{"formula": "TiRuO3", "sg": "R3c", "case": "P = 5 GPa", "xc": "PET-MAD-S 1.6 (machine-learned potential)", "remark": "doubtful: it relaxed to a cell whose proportions differ from the given one's by over 8%", "volume [Å³ per atom]": 10.1}
{"formula": "ordered Zn0.25Cd0.75Se", "sg": "I-42m", "case": "-1.6% axial strain in the [110] direction", "xc": "CHGNet 0.3.0+D3(BJ) (machine-learned potential)", "volume [Å³ per atom]": 25.0}
{"formula": "ordered NiGe0.25Si0.75", "sg": "Pm", "xc": "GFN1-xTB (tight binding)", "remark": "doubtful: it relaxed to a cell whose proportions differ from the given one's by over 8%", "volume [Å³ per atom]": 13.8}
{"formula": "wurtzite GaP", "sg": "P63mc", "case": "+4.5% biaxial strain in the (11-20) plane", "xc": "GFN1-xTB (tight binding)", "volume [Å³ per atom]": 24.1, "experiment": "unstrained GaP (F-43m): volume 20.24 Å³/atom (diffraction)"}